First-principles data

monoclinic In2V2O3S3 (C2, monoclinic) was studied in CHGNet 0.3.0 (machine-learned potential), where its bulk modulus equals 58 GPa.
orthorhombic ordered GeS0.5Se0.5 (Pmn2_1, orthorhombic) was studied in optB88-vdW, where its formation energy equals -0.38 eV per atom.
Antimony on a lattice site (site 2 of 2) in monoclinic Se (C2, monoclinic) (1-in-24 doping, with +2% equibiaxial strain parallel to (11-20)) was studied in DFT (PBEsol), where its theoretical gap between filled and empty levels equals 0.000 eV.
Within r2SCAN meta-GGA, a neutral B-on-Ga antisite (site 2 of 5) in Ga5BP6 (P3m1) (36-atom cell, from the pure elements) is found to have a formation energy of 0.86 eV.
Within DFT (PBEsol), an antimony dopant on a silicon site in hexagonal Ti3Si3N8 (P-6, hexagonal) (site fraction 1/9) is found to have a theoretical widest gap near the Fermi level of 1.440 eV and a theoretical gap between filled and empty levels of 0.000 eV.
the (110) tetragonal Nb2RuPt surface (P4/mmm, tetragonal) (4.0 Å slab) was studied in DFT (PBEsol), where its surface energy equals 2.58 J/m².
the (0001) alpha-Ti2O3 surface (9.3 Å slab) was studied in RPBE, where its work function equals 2.44 eV. In the lab, Ti2O3 (R-3c) shows a work function of 3.9 eV (single crystal, (10-12) face, UHV cleaved).
Within MACE-MPA-0 (machine-learned potential), a neutral tin-site vacancy (site 1 of 2) in a sheet of Sn3PbO4 (32-atom supercell, referenced to the pure elements) is found to have a formation energy of 2.20 eV.
A sheet of SrBiS2F (P4/nmm) (2 layers) was studied in r2SCAN+D3(BJ) (remark: doubtful: the k-points may have missed a band edge, or a crossing of bands), where its theoretical band gap equals 0.95 eV. In experiments on bulk SrBiS2F (tetragonal layered, P4/nmm), the band gap is 1.07 eV (powder, optical absorption).
hexagonal WN (P6_3/mmc, hexagonal) was studied in DFT (PBEsol), where its lattice constant a equals 2.835 Å and its lattice constant c equals 11.51 Å.
Within TPSS, neutral antimony on the nickel site (site 2 of 2) in rhombohedral InSbNi2O6 (R3, rhombohedral) (40-atom host supercell) (remark: not the ground state; doubtful: the moment doesn't fit the electron count, so bands are partly filled on this k-mesh) is found to have a net spin moment of the cell of 13.36 μB and a largest spin moment on one atom of 1.578 μB.
A tin dopant on a tungsten site (site 1 of 2) in trigonal MoW2N3 (P31c, trigonal) (site fraction 1/12) was studied in optB88-vdW, where its density of states within about 0.4 eV of the Fermi level equals 0.450 states/eV per atom.
Within HSE03, a sheet of GeTe is found to have a theoretical band gap of 1.04 eV.
Al6P2NAs3 (P31m) was studied in MACE-MPA-0 (machine-learned potential), where its volume equals 19.7 Å³ per atom.
Within PET-OMat-S (machine-learned potential), the (11-20) trigonal CuInS2 surface (P3m1, trigonal) (7.9 Å slab) is found to have a surface energy of 0.29 J/m².
Within r2SCAN meta-GGA, the (11-20) trigonal GaAlNAs surface (P3m1, trigonal) (7.0 Å slab) (remark: doubtful: it includes the strain energy of another functional's geometry) is found to have a surface energy of 0.05 J/m².
Within PET-OMat-S (machine-learned potential), tetragonal Pd5Pt7Zn2Al2 (I-42m, tetragonal) is found to have a bulk modulus of 179 GPa.
Within DFT (PBEsol), the (10-10) wurtzite CdS surface (10.7 Å slab) is found to have a surface energy of 0.39 J/m².
Within SCAN, Ta3Mo3Al2C4 (P3m1) (remark: doubtful: it includes the strain energy of another functional's geometry) is found to have a formation energy of -0.39 eV per atom.
Within DFT (PBEsol), CaSn3Te4 (Pm-3m) is found to have a highest zone-centre vibration of the computed cell of 171.1 cm⁻¹.
Within DFT (PBE), a neutral copper interstitial defect in monoclinic ordered Ba0.5Sr0.5Cd2P2 (C2/m, monoclinic) (30-atom supercell, referenced to the pure elements) (remark: doubtful: it includes the strain energy of another functional's geometry) is found to have a formation energy of 1.69 eV.
the (100) tetragonal Ba2Mn2OSe2F2 surface (I4/mmm, tetragonal) (6.4 Å slab) was studied in AM05, where its work function equals 2.27 eV.
Within DFT (PBE), hexagonal ordered FeSe0.5Te0.5 (P-6m2, hexagonal) is found to have a volume of 17.5 Å³ per atom.
the (11-20) rhombohedral ordered Sn0.5Ge0.25Si0.25 surface (R3m, rhombohedral) (film thickness: 8.7 Å, termination: H) was studied in DFT (PBEsol), where its electron affinity equals 3.73 eV.
A neutral V interstitial in Bi3V3N8 (Pm) (28-atom cell) was studied in SCAN, where its theoretical gap between filled and empty levels equals 0.000 eV.
Within DFT (PBE), a sheet of 2H-WSSe (P6_3mc, hexagonal) (number of layers: 1) (remark: doubtful) is found to have an electron effective mass of 0.67 electron masses.
Within HSE06@PBE, CaZn3O4 (Amm2) is found to have a theoretical smallest direct gap of 2.893 eV.
Within DFT (PBEsol), the (100) surface of orthorhombic TiNiSi (Pnma) (12.3 Å film) (remark: doubtful: it includes the strain energy of another functional's geometry) is found to have a surface energy of 3.09 J/m².
Within HSE06@PBE, the (010) beta-NaFeO2-type LiInSe2 surface (4.2 Å slab) is found to have an electron affinity of 3.61 eV.
the (010) monoclinic ordered GaAs0.2Sb0.8 surface (Cm, monoclinic) (8.5 Å slab) was studied in DFT (PBEsol), where its electron affinity equals 4.01 eV.
orthorhombic CoPtGe2 (Pmn2_1, orthorhombic) was studied in DFT (PBE) (remark: doubtful), where its density of states within about 0.2 eV of the Fermi level equals 0.255 states/eV per atom.
α-CaF2 was studied in HSE06@PBE, where its theoretical band gap equals 9.44 eV. In experiments on it, the band gap is 12.0 eV (298 K).